Simulation summary

rhombohedral LiY₂Rh₃ in R-3m, (12-32) facet / DFT-r2SCAN / E_surf: 1.42 J/m²
orthorhombic Cs₂HfO₃ in Cmcm / r²SCAN with spin-orbit coupling, ΔSCF scaled to measurement / Bi³⁺ ¹S_0 → ³P_1 absorption energy: 3.00 eV
BiCuTe2 in P3m1, (10-13) surface / r²SCAN+rVV10 / E_surf: 0.36 J/m²
trigonal Ti₆Ga₂C₅ in P-3m1, interstitial He (Heᵢ) / DFT-r2SCAN / He–host binding energy for a single guest atom: -1.29 eV / relaxation volume of one He interstitial: 1.5 Å³ / Δμ_tot of the cell upon incorporation of a single He atom: 0.00 μ_B
orthorhombic KNdTi₂O₆ in Amm2 / DFT-r2SCAN / formation enthalpy: -3.25 eV atom⁻¹
ThAs in Pm-3m, (110) surface / DFT-PBE / E_surf: 0.94 J/m²
monoclinic Na₂ZrF₆ in C2/c / DFT-r2SCAN / net magnetic moment μ: 0.00 Bohr magnetons per atom
orthorhombic TlMgCl₃ in Pnma / a hybrid's calculation of manganese's light (HSE06 ΔSCF on r²SCAN+U's structure, scaled to measurement) / luminescence energy of divalent manganese: 2.14 eV
tetragonal NaPdGe in P4/nmm / r²SCAN+rVV10 / cell volume per atom: 20.4 A^3/atom
ZnNiF6 in P-31c / r²SCAN+rVV10 / formation enthalpy: -2.04 eV atom⁻¹
CsMgCl3 in P63/mmc, (10-10) surface / r²SCAN+rVV10 / E_surf: 0.21 J/m²
rhombohedral Ca₂ZrTiO₆ in R3 / DFT-r2SCAN / cell volume per atom: 12.3 A^3/atom